DFT (PBEsol) gives TaVSn2 [Imm2] an average volume per atom of 21.1 Å³ per atom.

r2SCAN meta-GGA predicts that tetragonal CaWO4 (+2% uniaxial strain along [001]) has an average volume per atom of 13.1 Å³ per atom. As measured, unstrained CaWO4 (I41/a) has a volume of 13.02 Å³/atom (298 K, diffraction).

PET-OMat-S (machine-learned potential) gives WSiGe [P3_212] an average volume per atom of 14.5 Å³ per atom.

HSE06 hybrid DFT predicts that Ru2IrSi3 [P4/mmm] has an average volume per atom of 12.5 Å³ per atom.

DFT (PBEsol) predicts that GeSi2 [I4_1/amd] has an average volume per atom of 20.8 Å³ per atom.

PET-OMat-S (machine-learned potential) predicts that Ga2AlAs3 [Cmc2_1] has an average volume per atom of 23.7 Å³ per atom.

SevenNet-l3i5 (machine-learned potential) predicts that Hf2TiZr6Ag3 [Cmmm] (+1.5% biaxial strain in the (001) plane) has an average volume per atom of 21.3 Å³ per atom.

r²SCAN+D3(BJ) gives AlTe [R-3m] an average volume per atom of 31.3 Å³ per atom.